Calculations on ordered SnS0.5Se1.5 in P3m1 with optB88-vdW yield a density of states within about 0.2 eV of the Fermi energy of 0.506 states/eV per atom.
With PBE+U, we obtain for NiSn3O2F10 in C2/m a maximum spin magnetic moment on a single atom of 1.870 μB.
With PBE, we obtain for SrTiGa4 in P6/mmm a calculated E_gap of 0.00 eV.
Calculations on Na3V6N11 in P4bm (-3% uniaxial strain along [100]) with r2SCAN yield a directional harmonic mean hole mass ⟨1/mh*⟩⁻¹ of 1.691 mₑ, an energy relative to the unstrained structure of 2.927 meV/atom and a longitudinal stress in uniaxial tension (+) or compression (−) of -2.189 GPa.
With PBE, we obtain for a 2D slab of bismuth telluride a conduction band minimum below the vacuum level of 4.50 eV.
With PBEsol, we obtain for tungsten digermanide in P6_222 a bulk modulus B0 of 190 GPa.
With PBEsol, we obtain for beta-silicon nitride (uniaxial [0001] strain of +1%, laterally clamped) an energy relative to the unstrained structure of 1.589 meV/atom and a longitudinal stress in uniaxial tension (+) or compression (−) of 5.130 GPa.
With PBE, we obtain for ZrSiC2 in R3m (+1.5% biaxial strain in the (0001) plane) (remark: without LO-TO splitting) a highest phonon wavenumber at q = 0 (without LO–TO splitting) of 741 cm⁻¹.
Calculations on CdZn4SSe4 in R3m (uniaxial [0001] strain of +1.5%, laterally clamped) with PBE yield a mean NN distance of 2.482 Å, a shortest S–neighbor distance in the first coordination shell of 2.376 Å and a maximum first-shell S–neighbour separation r_max of 2.456 Å.
With PBEsol, we obtain for NiMn2Zn in P4/mmm a density of 7.909 g cm⁻³, a mean NN distance of 2.517 Å, an a-axis lattice constant of 4.108 Å, a c-axis lattice parameter of 2.911 Å and an average nearest-neighbor distance at the 12-coordinate Mn site of 2.647 Å.
With PET-MAD-S 1.6 (machine-learned potential), we obtain for cesium chloride in F-43m a total energy with respect to the NaCl-type structure of 123.6 meV/atom.
Calculations on purple gold (AuAl2) (under uniaxial strain of +1% in the [111] direction) with PET-OMAD-S (machine-learned potential) yield a mean atomic volume of 18.1 Å³ per atom. In experiments on unstrained AuAl2 (Fm-3m), the volume is 18.00 Å³/atom (diffraction).
With PET-OMat-S (machine-learned potential), we obtain for Li2InSn in Fm-3m (2 GPa) a Hill-averaged shear modulus GH of 22.21 GPa, a VRH-averaged elastic modulus E of 56.65 GPa, a c11 of 59.46 GPa, a c12 of 33.26 GPa, a c44 of 31.64 GPa and a Poisson's ratio (Voigt–Reuss–Hill average) of 0.275.
With PBEsol, we obtain for Y2Sc3N5 in C2/m (under uniaxial strain of +1.6% in the [100] direction) an energy relative to the unstrained structure of 3.320 meV/atom and a longitudinal stress in uniaxial tension (+) or compression (−) of 5.498 GPa.
With LDA, we obtain for Ba2BiTaO6 in I4/m (remark: without LO-TO splitting) a highest phonon wavenumber at q = 0 (without LO–TO splitting) of 783 cm⁻¹.
Calculations on Cd3STe2 in I-4m2 with MACE-MPA-0 (machine-learned potential) yield a bulk modulus B0 of 39 GPa.
Calculations on LiH in Fm-3m (-1.5% uniaxial strain along [110]) with HSE06@PBE yield a calculated E_gap of 3.85 eV.
Calculations on cubic CsO4Cl in F-43m (+2.4% biaxial strain in the (001) plane, other dimensions held) with PET-MAD-S 1.6 (machine-learned potential) yield an energy relative to the unstrained structure of 2.607 meV/atom and a ⟨σ∥⟩ (tension positive) of 0.780 GPa.
Calculations on Sc2Nb2CN3 in R-3m (-3% biaxial strain in the (0001) plane, other dimensions held) with LDA yield a calculated E_gap of 0.00 eV.
With PBEsol, we obtain for cubic perovskite lead hafnate a me* of 0.26 mₑ.
With HSEsol, we obtain for a 2D slab of cadmium iodide (biaxially strained in plane by +2%) an E_vac − E_VBM of 7.13 eV.
With PBE, we obtain for SrGaGeH in P3m1 ((10-10) biaxial strain, ε = -2%) a lowest zone-centre optic mode frequency (negative when imaginary) of 113.8 cm⁻¹.
Calculations on a 2D slab of Ga4Te2SeS (-2% uniaxial strain along the shortest lattice vector) with HSE06@PBE yield a calculated E_gap of 2.18 eV.
With r2SCAN, we obtain for GeSi2C2Sn in Imm2 (9 GPa) an a-axis lattice constant of 3.143 Å, a length of lattice vector b of 3.491 Å, a c-axis lattice parameter of 15.49 Å, a density of 5.304 g cm⁻³, a mean NN distance of 1.985 Å and a shortest C–neighbor distance in the first coordination shell of 1.871 Å.
With MACE-MPA-0 (machine-learned potential), we obtain for BiRuO3 in R3c a lowest zone-centre optic mode frequency (negative when imaginary) of 89.61 cm⁻¹.
Calculations on thallium bismuth selenide in R-3m ((0001) biaxial strain, ε = +1%) with revPBE yield an energy relative to the unstrained structure of 1.142 meV/atom and a ⟨σ∥⟩ (tension positive) of 0.580 GPa.
Calculations on K3SbTe4 in I-43m with PBE+D4 (remark: doubtful: the gap is so narrow that the bands may be crossed or inverted) yield a calculated minimum direct energy gap of 0.060 eV.
Calculations on In2GaAlO6 in R3 with GW (G₀W₀@PBE) yield a calculated E_gap of 3.71 eV.
Calculations on ordered Ba0.5Ca0.5Si2 in P2/m (under uniaxial strain of +1% in the [010] direction) with PET-OMAD-S (machine-learned potential) yield a mean atomic volume of 22.8 Å³ per atom.
With TPSS, we obtain for NbAg in Pmma (remark: doubtful: it includes the strain energy of another functional's geometry) an E_form of 0.26 eV per atom.
With PET-OMat-S (machine-learned potential), we obtain for CoAg in Pm-3m a total-energy difference E − E_Cmmm of 57.20 meV/atom.
Calculations on MnGa2SnO6 in P-6m2 with PBE (remark: doubtful: it includes the strain energy of another functional's geometry) yield an E_form of -1.34 eV per atom.